Pb7S4Se3 (R3m) | RPBE | energy relative to the R-3m ordering with 29% unlike pairs: -0.001 meV atom⁻¹
SnReTe4 (P2/m) | PET-OMAD-S (machine-learned potential) (remark: doubtful: it relaxed to a cell whose proportions differ from the given one's by over 8%) | incompressibility: 40 GPa
ordered CuGa0.5In0.5O2 (P-3m1) | DFT (PBEsol) | calculated direct band gap: 0.981 eV
AlB2-type ZrB2, -1.2% biaxial strain in the (0001) plane | DFT (PBE) (remark: without LO-TO splitting) | maximum zone-center phonon frequency (no LO-TO splitting): 815 cm-1
LaNbO4 (P-4m2) | SCAN | calculated band gap: 1.7 eV [experimental value: LaNbO4 (C2/c): optical gap = 4.35 eV (from a fit that allows for excitons, at an unstated temperature, by diffuse reflectance, on a powder)]
SrHg (Pm-3m) | r2SCAN+D3(BJ) | volume: 31 Å3/atom [experimental value: volume = 30.16 Å³/atom (diffraction)]
Ti2MoIrSi4 (Pm), -3% biaxial strain in the (001) plane | PET-MAD-S 1.6 (machine-learned potential) | volume: 14 Å3/atom
RuCo3Si8 (Cmmm) | DFT-LDA | formation energy from the elements: -0.5 eV atom⁻¹